RbAlTe2 [No. 15]; PBEsol; formation energy -0.76 eV per atom
VIr3 [No. 59]; vdW-DF3-opt2; DOS near EF (about ±0.2 eV) 0.600 states/eV per atom; relative total energy (P63/mmc phase taken as zero) 51.64 meV per atom
SrMgAgSn2 [No. 119], +3% uniaxial strain along [001]; r2SCAN; unit-cell parameter a 4.608 Å; length of lattice vector c 12.68 Å; crystal density 5.642 g/cm3; average nearest-neighbor distance 3.016 Å; shortest Sr nearest-neighbour distance 3.562 Å; maximum first-shell Sr–neighbour separation r_max 3.918 Å
BeOsSi [I4mm]; PBEsol; B0 254 GPa
LiSe [No. 2]; PBEsol; volume per atom 20.5 Å3/atom
ZnCdO4 [P21/c]; r2SCAN; volume per atom 11.0 Å3/atom
Li3BrICl [No. 9]; PBEsol; volume per atom 25.1 Å3/atom
Sc5GaN6 [No. 47]; TPSSh; theoretical band gap 0.98 eV
1T-HfS2 [No. 164], at 2 GPa; MN12-SX; theoretical lowest direct bandgap 2.800 eV
V2Pd3 [No. 139]; BEEF-vdW (remark: without LO-TO splitting); highest-frequency Γ mode without LO–TO splitting 260 cm⁻¹
ScZr2 [No. 139]; optB86b-vdW (remark: without LO-TO splitting); highest-frequency Γ mode without LO–TO splitting 159 cm⁻¹
HfNiGe [No. 186]; r2SCAN+rVV10; volume per atom 15.3 Å3/atom
L12 VPt3; SevenNet-0 (machine-learned potential); volume per atom 15.1 Å3/atom; vs experiment: volume = 14.49 Å³/atom (diffraction)
TiNbW2N4 [No. 38]; PBEsol; B0 362 GPa
MgLaAg2Ga2 [No. 164]; PET-MAD-S 1.6 (machine-learned potential); B0 70 GPa
ZnIn2SiN4 [I-42m]; r2SCAN+D3(BJ); softest optical mode frequency at q = 0 (negative if unstable) 146.4 cm⁻¹; mean electronic dielectric constant ε∞ 5.959; orientationally averaged refractive index in the long-wavelength limit 2.441